- rock-salt lithium chloride (space group Fm3̄m, no. 225), +3.6% biaxial strain in the (001) plane, other dimensions held: PBE energy relative to the unstrained cell 7.510 meV/atom, mean in-plane stress, positive in tension 2.171 GPa
- SiC (space group Cmmm), +2.25% shear strain between [010] and [100]: PBE+D3(BJ) shear modulus (Hill average) 56.28 GPa, Young's modulus (Hill average) 145.7 GPa, energy relative to the unstrained cell 0.271 meV/atom, shear stress 0.292 GPa, Poisson's ratio (Hill average) 0.294 [experimental value: unstrained SiC (6H, P63mc): Young's modulus = 450 GPa (approximate value); unstrained SiC (phase not stated): shear modulus = 181 GPa (ceramic, 99.99% purity), Poisson's ratio = 0.17 (ceramic grade SiC-1)]
- AuIn2 (space group Fm-3m), +0.8% biaxial strain in the (001) plane: PBE+D3 volume 24 Å³ per atom [experimental value: unstrained AuIn2 (Fm-3m): volume = 22.91 Å³/atom (diffraction)]
- rock-salt nickel hydride: PBE volume 6 Å³ per atom
- Ti2CuGa (space group P4/mmm): vdW-DF density of states within about 0.2 eV of the Fermi level 0.970 states/eV per atom
- ordered In₀.₅Al₀.₅Sb (space group P4̄m2, no. 115), -1.5% biaxial strain in the (001) plane: PET-OMAD-S (machine-learned potential) mean lattice thermal conductivity at 300 K 12.05 W/(m K), lattice thermal conductivity across the c axis at 300 K 12.54 W/(m K), lattice thermal conductivity along the c axis at 300 K 11.08 W/(m K), mean lattice thermal conductivity at 300 K with a single isotope of each element 12.12 W/(m K)
- LiC (space group Immm, no. 71), +1.6% biaxial strain in the (001) plane, other dimensions held: PBE0 computed band gap 5.4 eV
- Al (space group Fm-3m): PBE density of states within about 0.2 eV of the Fermi level 0.386 states/eV per atom, mean Fermi velocity 15.05 10⁵ m/s, elastic constant C11 118.0 GPa, elastic constant C12 59.24 GPa, elastic constant C44 38.80 GPa [experimental value: C11 = 108 GPa (fcc), C12 = 61 GPa (fcc, single crystal, 298 K), C44 = 28.2 GPa (300 K)]
- antifluorite lithium selenide (space group Fm3̄m, no. 225), +1% uniaxial strain along [111]: HSE06@PBE computed band gap 3.8 eV
- half-Heusler titanium cobalt antimonide, at 2 GPa: AM05 computed band gap 1.2 eV
- LiKSe (space group P4/nmm, no. 129), on the lattice of KLiTe: PBE0@PBE computed band gap 3.5 eV
- hcp Hf (space group P63/mmc), at 4.5 GPa: PET-OMAD-S (machine-learned potential) (remark: without LO-TO splitting) highest zone-center phonon frequency 130 cm⁻¹
- SbAuPdSn (space group P3m1, no. 156): LDA volume 21 Å³ per atom
- hexagonal rhenium diboride (space group P6₃/mmc, no. 194), at 12 GPa: r2SCAN density of states within about 0.2 eV of the Fermi level 0.193 states/eV per atom
- AlTaN₂ (space group P3m1, no. 156): MACE-MPA-0 (machine-learned potential) bulk modulus 225 GPa
- SbCuS₂ (space group P3m1, no. 156): r2SCAN hole mass (harmonic mean over directions) 0.630 m_e